Computed values

Calculations on rhombohedral Sr4N2ClI (R-3m) (lattice parameters set to Ca4N2ClI values) with hybrid DFT (HSE06) yield a calculated smallest direct gap of 2.517 eV.
With RS-DDH, we obtain for AuIrS2 (R-3m) (-2% uniaxial strain along [0001]) a calculated band gap of 1.75 eV.
With MACE-MPA-0 (machine-learned potential), we obtain for tetragonal Ir-Zn-Ga compound Ir2ZnGa (P4/mmm) an energy of formation of -0.33 eV/atom.
Calculations on monoclinic Ta-Nb-Mo-W compound Ta2Nb4MoW5 (Cm) with DFT (r2SCAN) yield a volume of 16.7 Å³/atom.
Calculations on Rb3K3TeS2Se3 (R3) with PET-OMat-S (machine-learned potential) yield a lowest optical phonon at the zone centre (negative if imaginary) of 35.00 cm⁻¹.
Calculations on monoclinic Ca2HfZrSb4 (calcium hafnium zirconium antimonide) (P2/m) with rev-vdW-DF2 yield a volume of 28.1 Å³/atom.
With hybrid DFT (HSE06), we obtain for c-hafnium(IV) nitride a volume of 10.7 Å³/atom. When it is measured, the volume is 10.75 Å³/atom (diffraction).
With rVV10, we obtain for monoclinic titanium trisulfide (TiS3) (P2_1/m) an energy of formation of -1.13 eV/atom.
With DFT (r2SCAN), we obtain for hexagonal ZrNbSiC (P6_3mc) a phonon-limited resistivity at 300 K of 33.7 μΩ cm.
With GLLB-SC, we obtain for zinc-blende boron phosphide (-1% [110] uniaxial strain) a calculated band gap of 1.68 eV. In experiments on unstrained BP (zincblende, F-43m), the band gap is 2.1 eV (300 K).
With hybrid DFT (HSE06), we obtain for tetragonal Pd-In compound Pd7In (I4/mmm) (+1% [100] uniaxial strain) a density of states within about 0.2 eV of the Fermi level of 0.776 states/eV per atom, an energy relative to the unstrained cell of 0.145 meV/atom and a uniaxial stress, positive in tension of 0.071 GPa.
With HSE03, we obtain for tetragonal InGaAl2N4 (indium gallium aluminum nitride) (I-42m) ((001) in-plane biaxial strain of +2.4%) a calculated smallest direct gap of 2.842 eV.
Calculations on rhombohedral BeZn4SSe4 (R3m) (lattice parameters set to BeCd4SSe4 values) with DFT-PBEsol (remark: doubtful) yield a static permittivity of 13.6.
With r²SCAN+SOC, we obtain for monoclinic BiInF4 (bismuth indium fluoride) (C2/c) a calculated band gap of 1.52 eV.
Calculations on moncheite (platinum ditelluride) (-1% [11-20] uniaxial strain) with DFT (r2SCAN) (remark: without LO-TO splitting) yield a top optical phonon of 170 cm-1.
With DFT-PBEsol, we obtain for tetragonal V-W-Rh compound VWRh6 (P4/mmm) a calculated band gap of 0.00 eV.
With MACE-MPA-0 (machine-learned potential), we obtain for Rb2MgCl2Br2 (I4/mmm) an elastic constant C44 of 5.43 GPa, a Poisson's ratio (Hill average) of 0.293, a longitudinal speed of sound in a polycrystal of 3.076 km/s, a transverse speed of sound in a polycrystal of 1.665 km/s and an elastic Debye temperature of 174.0 K.
With HSEsol, we obtain for hexagonal La-Pd-Ga compound LaPd2Ga (P6_3/mmc) a volume of 20.0 Å³/atom.
With DFT (r2SCAN), we obtain for orthorhombic YCuHfS4 (yttrium copper hafnium sulfide) (Imma) (remark: doubtful: the gap is so narrow that the bands may be inverted) a mean electron mass of 0.21 m_e.
Calculations on cubic Zr-Au-Zn compound ZrAu2Zn (Fm-3m) with optB88-vdW yield a calculated band gap of 0.00 eV.
With DFT-PBEsol, we obtain for Si7C (Cm) a lowest optical phonon at the zone centre (negative if imaginary) of 86.57 cm⁻¹.
With DFT-PBEsol, we obtain for orthorhombic AuSi2P3 (Imm2) a volume of 18.9 Å³/atom.
Calculations on tetragonal HfAsP (P4/nmm) with hybrid DFT (HSE06) yield a density of states within about 0.2 eV of the Fermi level of 0.290 states/eV per atom.
With DFT (LDA), we obtain for rhombohedral tantalum disulfide (TaS2) (R-3m) (-2.4% axial strain along [1-100] at fixed cross-section) a calculated band gap of 0.00 eV.
With hybrid DFT (HSE06), we obtain for tetragonal Ti4As5 (titanium arsenide) (I4/m) (remark: without LO-TO splitting) a top optical phonon of 285 cm-1.
With rev-vdW-DF2, we obtain for 2H-MoTe2 (P63/mmc) (remark: without LO-TO splitting) a top optical phonon of 284 cm-1. In experiments on MoTe2 (P63/mmc), the highest zone-centre phonon is 290 cm⁻¹ (micro-Raman).
With DFT (LDA), we obtain for tetragonal Cu2AlGaS4 (copper aluminum gallium sulfide) (I-4) (remark: without LO-TO splitting) a top optical phonon of 440 cm-1.
Calculations on SiP (P-3m1) (+1% biaxial strain in the (0001) plane, other dimensions held) with rev-vdW-DF2 yield a calculated smallest direct gap of 1.755 eV. When unstrained SiP (Cmc21) is measured, the band gap is 1.71 eV.
Calculations on hcp gold (P6_3/mmc) (+0.5% [11-20] uniaxial strain) with DFT (r2SCAN) (remark: doubtful: the k-mesh, or the interpolation on it, may be too coarse) yield an energy relative to the unstrained cell of 0.210 meV/atom and a uniaxial stress, positive in tension of 0.706 GPa.
With hybrid DFT (HSE06), we obtain for tetragonal CsKCa2P2 (cesium potassium calcium phosphide) (P4mm) a calculated smallest direct gap of 2.451 eV.
With DFT (r2SCAN), we obtain for tetragonal Ba2TaSnO6 (barium tantalum tin oxide) (P4/mmm) a volume of 14.5 Å³/atom.
Calculations on hexagonal Hf2GaN (hafnium gallium nitride) (P6_3/mmc) with hybrid DFT (HSE06) yield a lowest optical phonon at the zone centre (negative if imaginary) of 59.55 cm⁻¹.